Calculated properties

LDA run on hexagonal zirconium monoxide finished: volume per atom = 12.4 Å3/atom; vs expt.: ZrO (Fm-3m): volume = 12.33 Å³/atom (diffraction)
r2SCAN+SOC run on CaScCu2Pb2 [P-3m1], +1% biaxial strain in the (0001) plane finished: volume per atom = 22.1 Å3/atom
CHGNet 0.3.0 (machine-learned potential) run on Ca₃SnSe₄ [P4/mmm], at 1 gigapascals finished: volume per atom = 26.3 Å3/atom
r2SCAN+SOC run on delta-NbNi₃, biaxial ε_∥ = -1.6%, (010) plane finished: volume per atom = 11.8 Å3/atom; vs expt.: unstrained NbNi3 (Pmmn): volume = 12.44 Å³/atom (diffraction)